Computed values

Li3CoMnO6 [C2] by DFT-HSE06 → largest magnitude of the magnetisation integrated over one Mn-centred atomic sphere 2.58 μ_B, largest magnitude of the magnetisation integrated over one Co-centred atomic sphere 1.70 μ_B
SrLa2Fe3O9 [P21/c] by DFT-HSE06 → largest magnitude of the magnetisation integrated over one Fe-centred atomic sphere 3.94 μ_B, largest magnitude of the magnetisation integrated over one O-centred atomic sphere 0.10 μ_B
Ag2IrCl6 [R-3] by DFT-HSE06 → largest magnitude of the magnetisation integrated over one Ir-centred atomic sphere 0.52 μ_B
Fr2RbV3F12 [R-3] by DFT-HSE06 → largest magnitude of the magnetisation integrated over one V-centred atomic sphere 1.51 μ_B
Ra$_{2}$La$_{2}$NiW$_{2}$O$_{12}$ [R$\bar{3}$m] by DFT-HSE06 → largest magnitude of the magnetisation integrated over one Ni-centred atomic sphere 1.72 μ_B
NiAu2F8 [C2] by DFT-HSE06 → largest magnitude of the magnetisation integrated over one Ni-centred atomic sphere 1.76 μ_B
Rb4FeSbCl12 [P4/mmm] by DFT-HSE06 → largest magnitude of the magnetisation integrated over one Fe-centred atomic sphere 4.12 μ_B
ordered Sr$_{0.5}$Ca$_{2.5}$Mn$_{2}$GaO$_{8}$ [Pm] by DFT-HSE06 → largest magnitude of the magnetisation integrated over one Mn-centred atomic sphere 3.11 μ_B
Bi$_{4}$(BO$_{3}$)$_{4}$(O$_{2}$) [P$\bar{1}$] by DFT-HSE06 → largest magnitude of the magnetisation integrated over one O-centred atomic sphere 0.55 μ_B
Cs2Cu2MnCl6 [C2/m] by DFT-HSE06 → largest magnitude of the magnetisation integrated over one Mn-centred atomic sphere 4.49 μ_B
Cs$_{3}$K$_{2}$UO$_{6}$ [C2/m] by DFT-HSE06 → largest magnitude of the magnetisation integrated over one O-centred atomic sphere 0.16 μ_B
Ca$_{2}$CrWO$_{6}$ [P$\bar{1}$] by DFT-HSE06 → largest magnitude of the magnetisation integrated over one Cr-centred atomic sphere 2.35 μ_B, largest magnitude of the magnetisation integrated over one W-centred atomic sphere 0.39 μ_B [experiment: Ca2CrWO6 (P21/c): ordered moment = -0.22 μB (powder, for W, XMCD sum rules)]
Tl2HgUI6 [P1] by DFT-HSE06 → largest magnitude of the magnetisation integrated over one U-centred atomic sphere 2.04 μ_B
CoPtF6 [R-3] by DFT-HSE06 → largest magnitude of the magnetisation integrated over one Co-centred atomic sphere 2.65 μ_B
TaTe$_{2}$ [P$\bar{6}$m2] by DFT-HSE06 → largest magnitude of the magnetisation integrated over one Ta-centred atomic sphere 0.44 μ_B
FeCrF$_{6}$ [R$\bar{3}$] by DFT-HSE06 → largest magnitude of the magnetisation integrated over one Fe-centred atomic sphere 4.14 μ_B, largest magnitude of the magnetisation integrated over one Cr-centred atomic sphere 2.40 μ_B
KFeP$_{2}$O$_{7}$ [P2$_{1}$/c] by DFT-HSE06 → largest magnitude of the magnetisation integrated over one Fe-centred atomic sphere 4.09 μ_B
Mn$_{2}$F$_{7}$ [P$\bar{1}$] by DFT-HSE06 → largest magnitude of the magnetisation integrated over one Mn-centred atomic sphere 3.12 μ_B
NiAuF$_{6}$ [C2/c] by DFT-HSE06 → largest magnitude of the magnetisation integrated over one Ni-centred atomic sphere 1.69 μ_B, largest magnitude of the magnetisation integrated over one Au-centred atomic sphere 0.39 μ_B, largest magnitude of the magnetisation integrated over one F-centred atomic sphere 0.16 μ_B
Mg$_{14}$CoCrO$_{16}$ [Pmmm] by DFT-HSE06 → largest magnitude of the magnetisation integrated over one Cr-centred atomic sphere 2.77 μ_B, largest magnitude of the magnetisation integrated over one Co-centred atomic sphere 2.19 μ_B
Ba$_{3}$Fe$_{2}$Ge$_{4}$O$_{14}$ [C2] by DFT-HSE06 → largest magnitude of the magnetisation integrated over one Fe-centred atomic sphere 3.98 μ_B
SrCuCoF6 [C2] by DFT-HSE06 → largest magnitude of the magnetisation integrated over one Co-centred atomic sphere 2.63 μ_B, largest magnitude of the magnetisation integrated over one Cu-centred atomic sphere 0.83 μ_B
Ca$_{2}$CoF$_{7}$ [Pnma] by DFT-HSE06 → largest magnitude of the magnetisation integrated over one Co-centred atomic sphere 3.18 μ_B, largest magnitude of the magnetisation integrated over one F-centred atomic sphere 0.15 μ_B
K3Ag2O4 [Cmcm] by DFT-HSE06 → largest magnitude of the magnetisation integrated over one Ag-centred atomic sphere 0.42 μ_B, largest magnitude of the magnetisation integrated over one O-centred atomic sphere 0.17 μ_B
CaAc2VO6 [P21/c] by DFT-HSE06 → largest magnitude of the magnetisation integrated over one V-centred atomic sphere 0.78 μ_B
MgNiPtO$_{4}$ [Imma] by DFT-HSE06 → largest magnitude of the magnetisation integrated over one Ni-centred atomic sphere 1.71 μ_B
CsAcW$_{2}$O$_{7}$ [P4/mmm] by DFT-HSE06 → largest magnitude of the magnetisation integrated over one W-centred atomic sphere 0.29 μ_B
Ba2Cu(AsO4)2 [C2/m] by DFT-HSE06 → largest magnitude of the magnetisation integrated over one Cu-centred atomic sphere 0.75 μ_B
NiScGaO$_{4}$ [Imma] by DFT-HSE06 → largest magnitude of the magnetisation integrated over one Ni-centred atomic sphere 1.71 μ_B
FePO4 [P63mc] by DFT-HSE06 → largest magnitude of the magnetisation integrated over one Fe-centred atomic sphere 3.90 μ_B, largest magnitude of the magnetisation integrated over one O-centred atomic sphere 0.11 μ_B [experiment: FePO4 (Pnma): ordered moment = 4.15 μB (for Fe, at 2 K, by neutron diffraction, on a powder)]
BaNdCuO2(BO3) [P4bm] by DFT-HSE06 (remark: 4f moments left out) → largest magnitude of the magnetisation integrated over one Cu-centred atomic sphere 0.68 μ_B
ordered Na$_{1.5}$Li$_{0.5}$BiO$_{3}$ [C2/m] by DFT-HSE06 → largest magnitude of the magnetisation integrated over one O-centred atomic sphere 0.25 μ_B, largest magnitude of the magnetisation integrated over one Bi-centred atomic sphere 0.12 μ_B